{"formula": "AlB2-type YB2", "xc": "MS2", "V/N [Å³/atom]": 12.0, "observed": "volume = 12.12 Å³/atom (diffraction)"}
{"formula": "orthorhombic SiP", "sg": "Cmc21", "xc": "rev-vdW-DF2", "V/N [Å³/atom]": 20.5, "observed": "volume = 20.64 Å³/atom (293 K, diffraction)"}
{"formula": "LuAg2 intermetallic", "sg": "No. 139", "xc": "LAK", "V/N [Å³/atom]": 21.6}
{"formula": "L21 Pd2TiIn", "xc": "PET-OMat (a learned potential that was trained on PBE), at its own relaxed structure and not DFT's", "V/N [Å³/atom]": 16.8}
{"formula": "Lu", "sg": "No. 194", "xc": "DFT-r2SCAN", "V/N [Å³/atom]": 29.6, "observed": "volume = 29.50 Å³/atom (diffraction)"}
{"formula": "L10 MnPt", "xc": "HSE06+D3", "V/N [Å³/atom]": 14.5, "observed": "volume = 14.66 Å³/atom (diffraction)"}
{"formula": "tetragonal Nb5Ge3", "xc": "r²SCAN+D4", "V/N [Å³/atom]": 16.6}
{"formula": "Rh2TiSn intermetallic", "sg": "No. 139", "xc": "rev-vdW-DF2", "V/N [Å³/atom]": 15.6}
{"formula": "Ge1 In2 Li2 Se6", "sg": "No. 9", "xc": "BEEF-vdW", "V/N [Å³/atom]": 27.6, "observed": "volume = 25.68 Å³/atom (296 K, diffraction)"}
{"formula": "dolerophanite (Cu2O(SO4))", "xc": "DFT (LDA)", "V/N [Å³/atom]": 11.3, "observed": "volume = 11.94 Å³/atom (diffraction)"}
{"formula": "CdGeP2 chalcopyrite", "xc": "BLYP", "V/N [Å³/atom]": 24.5, "observed": "volume = 22.15 Å³/atom (diffraction)"}
{"formula": "D019 Mg0.75Cd0.25", "xc": "DFT (LDA)", "V/N [Å³/atom]": 20.2}
{"formula": "MnNi", "sg": "P4/mmm", "xc": "PET-OMat (a learned potential that was trained on PBE), at its own relaxed structure and not DFT's", "remark": "in space group Pm-3m", "V/N [Å³/atom]": 12.3, "observed": "volume = 11.89 Å³/atom (diffraction)"}
{"formula": "wurtzite CdS", "sg": "P63mc", "xc": "B3LYP", "V/N [Å³/atom]": 26.6, "observed": "volume = 25.12 Å³/atom (diffraction)"}
{"formula": "In4Te3", "sg": "Pnnm", "xc": "revPBE", "V/N [Å³/atom]": 35.6, "observed": "volume = 31.62 Å³/atom (diffraction)"}
{"formula": "D024 TiPd3", "xc": "vdW-DF2", "V/N [Å³/atom]": 16.4, "observed": "TiPd3 (Pm-3m): volume = 13.94 Å³/atom (diffraction)"}
{"formula": "YAu2 intermetallic", "sg": "No. 139", "xc": "PET-OMATPES (a learned potential that was trained on r²SCAN), at its own relaxed structure and not DFT's", "V/N [Å³/atom]": 20.9}
{"formula": "BiMn2O5", "sg": "Pbam", "xc": "B3LYP", "V/N [Å³/atom]": 12.0, "observed": "volume = 11.59 Å³/atom (diffraction)"}
{"formula": "rocksalt NbC", "xc": "LAK", "V/N [Å³/atom]": 11.5, "observed": "volume = 11.16 Å³/atom (diffraction)"}
{"formula": "Cl1 O3 Rb1", "sg": "No. 160", "xc": "vdW-DF-cx", "V/N [Å³/atom]": 17.4, "observed": "volume = 17.51 Å³/atom (diffraction)"}
{"formula": "Ru3Sn7 intermetallic", "sg": "No. 229", "xc": "PBE+D3", "V/N [Å³/atom]": 20.6, "observed": "volume = 20.46 Å³/atom (293 K, diffraction)"}
{"formula": "hafnium germanide (Hf3Ge2)", "sg": "No. 127", "xc": "LAK", "V/N [Å³/atom]": 19.3}
{"formula": "antifluorite Mg2Sn", "xc": "HSE06+D3", "V/N [Å³/atom]": 24.4, "observed": "volume = 25.73 Å³/atom (diffraction)"}
{"formula": "B20 RuGe", "sg": "No. 198", "xc": "revPBE", "V/N [Å³/atom]": 14.8}
{"formula": "spinel ZnSc2S4", "xc": "DFT-PBEsol", "V/N [Å³/atom]": 20.1}
{"formula": "paraelectric SbSI", "xc": "r²SCANh", "V/N [Å³/atom]": 31.8, "observed": "volume = 29.49 Å³/atom (diffraction)"}
{"formula": "Cu1 La1 O1 Te1", "sg": "No. 129", "xc": "optB88-vdW", "V/N [Å³/atom]": 20.6}
{"formula": "NdTe2", "sg": "P4/nmm", "xc": "DFT-HSE06", "V/N [Å³/atom]": 30.6, "observed": "volume = 29.30 Å³/atom (diffraction)"}
{"formula": "AlN", "sg": "F-43m", "xc": "r²SCAN-L", "V/N [Å³/atom]": 10.4, "observed": "AlN (P63mc): volume = 10.43 Å³/atom (diffraction)"}
{"formula": "beta-Na2S2", "sg": "No. 194", "xc": "HSEsol", "V/N [Å³/atom]": 21.6, "observed": "Na2S2 (R-3m): volume = 26.23 Å³/atom (diffraction)"}
{"formula": "orthorhombic CaGeO3 perovskite", "xc": "LAK", "V/N [Å³/atom]": 10.6, "observed": "volume = 10.32 Å³/atom (diffraction)"}
{"formula": "antifluorite Na2O", "xc": "PET-OMATPES (a learned potential that was trained on r²SCAN), at its own relaxed structure and not DFT's", "V/N [Å³/atom]": 13.7, "observed": "volume = 14.25 Å³/atom (diffraction)"}